Computed values

| formula | space group | functional | formation energy [eV/atom] | experimental value |
|---|---|---|---|---|
| orthorhombic CdAlON | Pca21 | r2SCAN | -1.5 | - |
| triclinic Tl2SiSe3 | P-1 | r²SCAN+rVV10 | -0.5 | - |
| tetragonal BaZnBi2 intermetallic | I4/mmm | r2SCAN | -0.6 | - |
| Pt2CdH2 | I4/mmm | r2SCAN | 0.0 | - |
| CuGaSiSe4 | I-4 | r²SCAN+rVV10 | -0.5 | - |
| cubic titanium niobium nitride (Ti7NbN8) | Fm-3m | r²SCAN+rVV10 | -1.9 | - |
| triclinic calcium hafnium titanium nitride (Ca32HfTi7N32) | P1 | r²SCANh | -1.3 | - |
| orthorhombic strontium orthotitanate (Sr2TiO4) | Pbam | r2SCAN | -3.2 | Sr2TiO4 (I4/mmm): formation enthalpy -2288 kJ/mol (298 K, Kubaschewski's thermochemical tables) |